With Stillinger-Weber (force field), we obtain for Cd3SeTe5Zn3 (space group P3m1) (2 GPa) an average volume per atom of 28.9 Å^3/atom.
Calculations on AsGaSr (space group P3m1) with DFT-r2SCAN yield a CBM effective mass of 0.31 m_e.
Calculations on NbO6Pb2Ti (space group P4/mmm) (ε_biax = +2% in the (001) plane, all other strains zero) with HISS yield a calculated band gap Eg of 0.00 eV.
With MEAM (force field), we obtain for L10 CoPt (space group P4/mmm) (+2% uniaxial strain along [001]) an average volume per atom of 13.6 Å^3/atom. In the lab, unstrained CoPt (P4/mmm) shows a volume of 13.34 Å³/atom (diffraction).
Calculations on AgNaSe4Y2 (space group P2/m) (under uniaxial strain of -3% in the [010] direction, other dimensions fixed) with r2SCAN0 yield a calculated band gap Eg of 3.23 eV.
With DD-RSH-CAM, we obtain for ScClBr2 (space group C2/m) a calculated band gap Eg of 6.03 eV.
With PET-OMat-S (machine-learned potential), we obtain for B8 BaO a lowest zone-centre optic mode frequency (negative when imaginary) of 78.02 1/cm.
Calculations on Ga2SSeTe2Zn (space group P1) ((100)-plane biaxial strain: -1.6%) with DFT-PBEsol yield an average volume per atom of 25.4 Å^3/atom.